How well do first-principles methods describe C7H7BrN2O (P-1)?

### Volume
| source | value | notes |
|---|---|---|
| experiment | 10.96 Å³/atom | 295 K, diffraction |
| r2SCAN+rVV10 | 10.27 Å³/atom | calculated |
| rVV10 | 10.46 Å³/atom | calculated |
| r2SCAN+D3(BJ) | 10.41 Å³/atom | calculated |
| vdW-DF3-opt2 | 10.24 Å³/atom | calculated |